According to DFT (PBEsol), monoclinic RuP₄ has a formation energy of -0.51 eV/atom.
At the TM level, the V(Ga)[0] defect in Sc₃NiGa₃Si₂ in P31m (27-atom host supercell, chemical potentials taken from the elemental phases) (remark: doubtful: it includes the strain energy of another functional's geometry) shows a formation energy of 1.83 eV.
According to HSE06 hybrid DFT, the Ba(Ca) defect (14-fold site) in Ca₂PdAu₃In₂ in P3m1 (substituted fraction x = 1/8) has a density of states within about 0.4 eV of the Fermi level of 0.366 states/eV per atom.
According to r2SCAN+D3(BJ)-ATM, a neutral Cd interstitial in CdZn7S7Se in Pm (32-atom cell, from the pure elements) has a formation energy of 3.67 eV.
Experiment gives bulk Ir (Fm-3m) a band gap of 0 eV (a metal, no gap). At the HSE06 hybrid DFT level, the (0001) surface plane of Ir in P6₃/mmc (4.4 Å thin film) shows a calculated band gap of 0.00 eV.
According to DFT-LDA, the V(Ir)[0] defect in Sr₂IrZn in R3m (28-atom host supercell, chemical potentials taken from the elemental phases) (remark: doubtful: it includes the strain energy of another functional's geometry) has a formation energy of 1.23 eV.
According to DFT (PBEsol), La3In2Ga2 in C2/m has a density of states within about 0.2 eV of the Fermi level of 0.809 states/eV per atom, a shear modulus (Hill average) of 27.94 GPa, a Young's modulus (Hill average) of 71.66 GPa, a Poisson's ratio (Hill average) of 0.282, a longitudinal speed of sound in a polycrystal of 3.695 km/s and a transverse speed of sound in a polycrystal of 2.034 km/s.
According to r2SCAN meta-GGA, the (110) surface of Ir2ZnAl in Fm-3m (10.6 Å film) has a calculated band gap of 0.00 eV.
According to DFT (PBEsol), NaOsO3 in Pnma has a density of states within about 0.4 eV of the Fermi level of 0.619 states/eV per atom, a shear modulus (Hill average) of 90.95 GPa, a Young's modulus (Hill average) of 227.7 GPa, a Poisson's ratio (Hill average) of 0.251, a longitudinal speed of sound in a polycrystal of 5.823 km/s and a transverse speed of sound in a polycrystal of 3.355 km/s.
At the HSE06 hybrid DFT level, Ag substituting for Fe in rhombohedral BiFeO3 in R3c (1 in 8) shows a lattice constant a of 5.605 Å, a lattice constant c of 14.06 Å, a mean distance from the doped site to its 6 nearest neighbours of 2.149 Å and a change in volume per atom of 1.533 %.
According to r2SCAN meta-GGA, the (101̄0) surface plane of InNiF₆ in R3̄ (4.4 Å thin film) has a surface energy of 0.44 J/m2.
According to DFT (PBEsol), the (101̄0) surface plane of Tl₂ZrF₆ in P3̄m1 (5.3 Å thin film) has an ionization energy of 7.32 eV.
According to r2SCAN meta-GGA, the (110) surface plane of RbK₂P in Fm3̄m (16.8 Å thin film) has an ionization energy of 2.45 eV.
At the GAM level, the (112̄0) surface plane of SrCuBi in P6₃/mmc (9.2 Å thin film) shows an ionization energy of 3.49 eV.
According to HSE06 hybrid DFT, Hf6NiPd5Ga6 in P-6 (middle pair) (remark: doubtful: it includes the strain energy of another functional's geometry) has an interaction energy of the pair (negative for attraction) of -0.038 eV.
At the SOGGA11-X level, the Krᵢ[0] defect in H₄CoO₂Br₂ in C2/m (supercell of 27 atoms) shows a calculated gap between filled and empty levels of 6.301 eV, a net spin moment of the cell of 9 μB and a largest spin moment on one atom of 2.713 μB.